{"formula": "half-Heusler TiNiSn", "sg": "F-43m", "measured": "a = 5.93 Å (half-Heusler, powder)", "xc": "optB86b-vdW", "lattice constant a [Å]": 5.906}
{"formula": "orthorhombic Pd2Ga intermetallic", "sg": "#62", "measured": "a = 5.483, b = 4.056, c = 7.786 Å (295 K, diffraction, on the paper's own axes)", "xc": "BLYP", "lattice constant a [Å]": 5.915, "lattice constant b [Å]": 4.093, "lattice constant c [Å]": 8.003}
{"formula": "monoclinic Li2In2GeSe6", "sg": "#9", "measured": "a = 12.723, b = 7.453, c = 12.67 Å (single crystal, 296 K, single-crystal diffraction, on the paper's own axes)", "xc": "PBE", "lattice constant a [Å]": 12.982, "lattice constant b [Å]": 7.619, "lattice constant c [Å]": 12.896, "cell angle β [degrees]": 109.89}
{"formula": "monoclinic CuHg(SeO3)2", "sg": "#14", "xc": "RPBE", "remark": "it relaxed far from the starting structure", "lattice constant a [Å]": 7.996, "lattice constant b [Å]": 14.181, "lattice constant c [Å]": 8.361, "cell angle β [degrees]": 102.72}
{"formula": "Ga4SnSe7", "sg": "Pc", "measured": "a = 7.577, b = 6.666, c = 13.023 Å (293 K, X-ray diffraction, on the paper's own axes)", "xc": "vdW-DF-cx", "lattice constant a [Å]": 7.586, "lattice constant b [Å]": 6.669, "lattice constant c [Å]": 13.032, "cell angle β [degrees]": 107.08}
{"formula": "galaxite (manganese aluminate)", "measured": "a = 8.27 Å (galaxite (spinel))", "xc": "HSE06", "lattice constant a [Å]": 8.192}
{"formula": "PbO", "sg": "P4/nmm", "measured": "a = 3.98, c = 5.023 Å (α-PbO litharge, tetragonal)", "xc": "r2SCAN+D4", "lattice constant a [Å]": 3.984, "lattice constant c [Å]": 5.121}
{"formula": "δ-yttrium dihydride", "sg": "#225", "measured": "a = 5.205 Å (CaF2 type)", "xc": "r2SCAN+D4", "lattice constant a [Å]": 5.179}
{"formula": "AuBe5-type ZrNi5", "measured": "a = 6.72 Å", "xc": "BLYP", "lattice constant a [Å]": 6.803}
{"formula": "orthorhombic lanthanum ferrite", "measured": "a = 3.931 Å (perovskite, pseudo-cubic cell parameter, on the paper's own axes)", "xc": "PBEsol", "lattice constant a [Å]": 5.390, "lattice constant b [Å]": 7.620, "lattice constant c [Å]": 5.441}
{"formula": "Ba3V2O8", "sg": "R-3m", "measured": "a = 5.791, c = 21.321 Å (diffraction)", "xc": "r2SCANh", "lattice constant a [Å]": 5.780, "lattice constant c [Å]": 21.299}
{"formula": "spinel cadmium indium sulfide", "measured": "a = 10.797 Å (spinel)", "xc": "optB86b-vdW", "lattice constant a [Å]": 10.926}
{"formula": "lacunar spinel GaNb4S8", "measured": "a = 10.02 Å (X-ray diffraction)", "xc": "HSE06+D3", "lattice constant a [Å]": 9.827}
{"formula": "trigonal barium magnesium tantalate", "sg": "#164", "measured": "a = 5.782, c = 7.067 Å (trigonal)", "xc": "rVV10", "lattice constant a [Å]": 5.836, "lattice constant c [Å]": 7.172}
{"formula": "half-Heusler HfCoSb", "measured": "a = 6.04 Å", "xc": "PBE+U", "lattice constant a [Å]": 6.065}
{"formula": "B2 TiRu", "sg": "Pm-3m", "measured": "a = 3.07 Å (B2)", "xc": "r2SCAN-L", "lattice constant a [Å]": 3.076}